orthorhombic CaMg3H8 in Immm, no. 71, under 6 GPa; MACE-MPA-0 (machine-learned potential); atomic volume: 10.1 Å³/atom
zinc-blende AlP; DFT (PBE); bulk modulus K: 83 GPa [measured: bulk modulus = 95 GPa]
orthorhombic Ti8CN3 in C222, no. 21, +2% isotropic strain within the (001) plane; DFT (PBEsol); cell length a: 5.959 Å; cell parameter along the b axis: 8.972 Å; lattice parameter c: 5.756 Å; density: 4.715 g/cc; average nearest-neighbor distance: 2.064 Å; shortest bond length from C to its first coordination sphere: 2.078 Å
trigonal GeSi3O8 in P312, no. 149, ordering with P312 symmetry, 50% of pairs unlike; r2SCAN meta-GGA; total-energy difference E − E(ordered P3): 0.067 meV per atom
Sr2Mn2ZnAs3 in I4mm; SevenNet-0 (machine-learned potential) (remark: not the ground state; without LO-TO splitting); highest optical phonon frequency at Γ: 261 1/cm
cubic PtGe in P213, no. 198; DFT (PBE); computed band gap: 0.00 eV [measured: PtGe (phase not stated): band gap = 0 eV (a metal, no gap)]
rhombohedral LaAlO3 in R-3c, no. 167, uniaxially strained by +1.6% along [1-100]; DFT-LDA; cell length a: 5.365 Å; lattice parameter c: 12.93 Å; density: 6.688 g/cc; average nearest-neighbor distance: 2.006 Å; shortest bond length from La to its first coordination sphere: 2.483 Å; d_max from La to its first coordination shell: 2.885 Å [measured: unstrained LaAlO3 (rhombohedral perovskite, R-3c): density = 6.51 g/cm³; unstrained LaAlO3 (rhombohedrally distorted perovskite, R-3c): a = 3.79 Å (pseudo-cubic cell)]
orthorhombic Pb4S3Se in Pmmm, no. 47, -3.6% isotropic strain within the (001) plane; r2SCAN meta-GGA; atomic volume: 26.2 Å³/atom
rhombohedral In6AlP4As3 in R3m, no. 160, uniaxially strained by +1% along [0001]; PET-OMat-S (machine-learned potential); atomic volume: 27.1 Å³/atom
orthorhombic Sr2InVS6 in Pmm2, no. 25, under 2 GPa; r2SCAN meta-GGA; atomic volume: 23.9 Å³/atom
monoclinic MgZnO2 in Cm, no. 8, -1.5% isotropic strain within the (001) plane; DFT (PBEsol); εs: 7.4
trigonal ZrTa2C3 in P-3m1, no. 164; MACE-MPA-0 (machine-learned potential); atomic volume: 11.7 Å³/atom
ZrPtS2Se2, freestanding sheet; GFN1-xTB (tight binding) (remark: doubtful: this method may have relaxed the cell to another structure than the given one; without LO-TO splitting); highest optical phonon frequency at Γ: 318 1/cm
monoclinic Ti4CN3 in C2/m, no. 12, +2.25% (001) biaxial strain, out-of-plane dimension fixed; DFT (PBEsol); computed band gap: 0.00 eV
tetragonal NaCsSe in P4/nmm, no. 129; MACE-MPA-0 (machine-learned potential); atomic volume: 41.9 Å³/atom [measured: volume = 33.56 Å³/atom (diffraction)]
monoclinic ZnSn2GeO4 in Cm, no. 8; SevenNet-l3i5 (machine-learned potential); formation energy from the elements: -1.19 eV atom⁻¹